Simulation summary

When AgCuAl2Se4 (I-42m) is calculated with PET-OMat-S (machine-learned potential), the c44 is 28.29 GPa, the Poisson's ratio from the Hill-averaged bulk and shear moduli is 0.335, the polycrystalline P-wave velocity is 4.294 km s⁻¹, the vt (polycrystal) is 2.138 km s⁻¹ and the ΘD (elastic) is 248.9 K.
When ordered MgS₀.₅Te₀.₅(1 1 0) (I4̄2d) (4.3 Å slab) is calculated with TPSS (remark: doubtful: it includes the strain energy of another functional's geometry), the surface energy per unit area is 0.35 J m-2.
When GaTe (P63/mmc) is measured, the smallest direct gap is 1.45 eV (film, optical transmission). When a substitutional Si impurity at the Te site in hexagonal GaTe (P6₃/mmc) (doped with 25% silicon) is calculated with HSE06+D3(BJ), the calculated largest energy gap near the Fermi level is 0.339 eV and the calculated occupied-unoccupied gap is 0.339 eV.
We ran HSE06 on a substitutional Bi impurity at the Te site in AsTeY (Pnma) (substitution level 1/8) (remark: doubtful: it includes the strain energy of another functional's geometry) and found that its substitution energy is 2.15 eV.
We ran PET-OMat-S (machine-learned potential) on Sr3CaPt2Cu2Al8 (Cm) and found that its polycrystalline shear modulus in the Voigt-Reuss-Hill approximation is 36.40 GPa, its modulus of elasticity (Hill average) is 90.16 GPa, its highest Γ-point phonon frequency of the simulation cell is 326.3 cm-1, its formation energy referenced to the Amm2 phases of Sr₂PtCuAl₄ and Ca₂PtCuAl₄ is 4.514 meV atom⁻¹, its Poisson's ratio from the Hill-averaged bulk and shear moduli is 0.238 and its polycrystalline P-wave velocity is 4.600 km s⁻¹.
We ran SevenNet-0 (machine-learned potential) on RbKC2O2 (Cmcm) and found that its polycrystalline shear modulus in the Voigt-Reuss-Hill approximation is 10.50 GPa, its modulus of elasticity (Hill average) is 26.07 GPa, its highest Γ-point phonon frequency of the simulation cell is 2285 cm-1, its Poisson's ratio from the Hill-averaged bulk and shear moduli is 0.241, its polycrystalline P-wave velocity is 3.645 km s⁻¹ and its vt (polycrystal) is 2.129 km s⁻¹.
We ran MACE-MPA-0 (machine-learned potential) on Ba₂IrO₆Sr (C2/m) (remark: doubtful: the cell and its end members may not have kept one structure) and found that its formation energy referenced to the C2/m phases of Ba₃IrO₆ and Sr₃IrO₆ is -57.46 meV atom⁻¹.
When CuMg₅Ni₂O₈ (P4/mmm) is calculated with PBEsol, the average DOS within approximately ±0.4 eV of the Fermi level is 0.227 states/eV per atom, the spin polarisation in the vicinity of the Fermi level is -4.59 % and the largest single-site spin moment (m_max) is 1.387 μ_B.